First-principles data

PBE0 run on alpha-zinc molybdenum oxide finished: calculated band gap = 6.1 eV; vs experiment: optical gap = 3.96 eV (roughly, as the cut-off of a 2 mm thickness, at an unstated temperature, by optical transmission, on a single crystal)
G₀W₀@r²SCAN run on Ba2SmInSe5 (space group Cmc2_1, no. 36), r2SCAN+rVV10 optimized structure (remark: 4f levels left out) finished: calculated band gap = 2.4 eV